crystal; symmetry; case; functional; remark; result; expt.
C4H8N10O8; #2; under 3 GPa pressure; PET-OMat-S+D3(BJ) (machine-learned potential); without LO-TO splitting; highest zone-center phonon 3375 cm⁻¹; -
Lu3O4Br; P4/mmm; -; r2SCAN meta-GGA; -; "density 8.490 g/cm³; mean distance to the nearest neighbour 2.318 Å; lattice constant a 3.841 Å; lattice constant c 8.868 Å; mean distance from the Br site to its 20 nearest neighbours 3.616 Å"; -
C8H6N2O2S4; #2; under 1 GPa pressure; rVV10; -; volume 11.5 Å³ per atom; C8H6N2O2S4 (P-1) at ambient pressure: volume 12.81 Å³/atom (298 K, diffraction)
Cs4Au2AsP; #38; under uniaxial strain of -2.4% in the [100] direction, other dimensions fixed; HSE06 hybrid DFT; -; "theoretical smallest direct gap 1.478 eV; hole mass (harmonic mean over directions) 0.936 m_e"; -
CoNi4; #139; at the lattice parameters of RhNi4; r2SCAN+rVV10; -; theoretical band gap 0.00 eV; -
Al3SbAs2; P-3m1; P3m1 order with 17% unlike pairs; HSE06 hybrid DFT; -; theoretical band gap 0.00 eV; -
BaSrGeAs2; P21; -0.75% biaxial strain in the (001) plane; DFT (PBEsol); -; theoretical band gap 0.53 eV; -
Cs2NiTeO6; P-3m1; at 16 GPa; SG4; -; theoretical smallest direct gap 1.554 eV; -
ZrTaSn2S8; #10; -; MS-B86bl; -; density of states within about 0.4 eV of the Fermi level 0.199 states/eV per atom; -
B2PAs; #160; -; r2SCAN-L; -; electron effective mass 0.31 electron masses; -
W2CrTe4Se2; #156; spin polarization neglected; BEEF-vdW; doubtful: it includes the strain energy of another functional's geometry; energy relative to the ferromagnetic start 199.1 meV per Cr atom; -
VSnPtSe6; #8; AFM, alternating (010) planes; HSE12; -; theoretical band gap 0.00 eV; -
Cu2Au3Ge; #65; -; DFT-LDA; -; volume 14.9 Å³ per atom; -
ScCo2Sn; Fm-3m; -; DFT-LDA; -; "density of states within about 0.4 eV of the Fermi level 0.616 states/eV per atom; spin polarisation near the Fermi level 17.97 %; largest spin moment on one atom 0.572 μB; magnetocrystalline anisotropy (positive for an easy axis) 0.000 meV/atom; magnetocrystalline anisotropy per volume (positive for an easy axis) 0.000 MJ/m³; orbital moment of the most magnetic element 0.025 μB"; ordered moment 0.55 μB (for Co, magnetization at 5 K)
Ni5GaAs; #123; -; r2SCAN meta-GGA; -; theoretical band gap 0.00 eV; -
Cd2SnZn2Te5; #1; Cm site ordering, fraction of unlike pairs = 37%; WC; doubtful: it includes the strain energy of another functional's geometry; energy relative to the Imm2 order -10.15 meV/atom; -
D0a MoNi3; -; (001)-plane biaxial strain: +2.4%, cell clamped out of plane; DFT-LDA; -; density of states within about 0.2 eV of the Fermi level 0.859 states/eV per atom; -
RuN4; #2; -; PET-OMat-S (machine-learned potential); doubtful: it relaxed to a cell whose proportions differ from the given one's by over 8%; volume 8.4 Å³ per atom; -
Cr6InSi; Pm-3; -2% biaxial strain in the (001) plane; r2SCAN+rVV10; -; density of states within about 0.2 eV of the Fermi level 0.581 states/eV per atom; -
ordered Ag2Te0.5Se2.5; #87; -; r2SCAN+D3(BJ); doubtful: it includes the strain energy of another functional's geometry; formation energy -0.08 eV per atom; -
UGeSe; #139; +0.5% [001] uniaxial strain; DFT (PBEsol); -; volume 20.5 Å³ per atom; unstrained UGeSe (I4/mmm): volume 21.87 Å³/atom (diffraction)
Mn2CoGa; P4/mmm; -; PBEsol+DMFT; -; "largest lasting moment of a d shell in the paramagnet 2.870 μB; largest instantaneous moment of a d shell 3.199 μB"; -
ScZr4TiPb4; #83; -; r2SCAN meta-GGA; -; bulk modulus 98 GPa; -
CaRhPtSi2; #119; -; SevenNet-l3i5 (machine-learned potential); -; lowest optical phonon at the zone centre (negative if imaginary) 102.6 cm⁻¹; -
delafossite CuGaO2; -; under +3.38% shear between [1-100] and [0001]; r2SCAN meta-GGA; -; electron effective mass 0.48 electron masses; -
TlZnSbBr6; #149; -; DD-r2SCANH; -; theoretical smallest direct gap 3.943 eV; -
Cd3Mg3S2Se4; #156; -2% [11-20] uniaxial strain; HSE06 hybrid DFT; -; "theoretical smallest direct gap 2.178 eV; hole mass (harmonic mean over directions) 0.523 m_e; energy relative to the unstrained cell 1.744 meV/atom; uniaxial stress, positive in tension -1.005 GPa"; -
Ba2Mg2SiGe; #26; -; r2SCAN+D3(BJ); -; theoretical band gap 0.26 eV; -
SrPdCuZn; #160; at the lattice parameters of SrNiCuZn; r2SCAN meta-GGA; -; "density of states within about 0.2 eV of the Fermi level 0.357 states/eV per atom; mean Fermi velocity 6.866 10⁵ m/s"; -
Hf2VS6; #148; +1.5% isotropic strain within the (0001) plane; rev-vdW-DF2; -; magnetic moment 0.11 μB per atom; -
ScFe3B2; #191; -; r2SCAN meta-GGA; -; "density of states within about 0.2 eV of the Fermi level 0.474 states/eV per atom; spin polarisation near the Fermi level -51.80 %; largest spin moment on one atom 1.929 μB"; -
In4CuO7; #12; under 4 GPa pressure; PBEsol+DMFT; -; "largest lasting moment of a d shell in the paramagnet 0.260 μB; largest instantaneous moment of a d shell 0.828 μB; mass enhancement of the quasiparticles 2.064"; -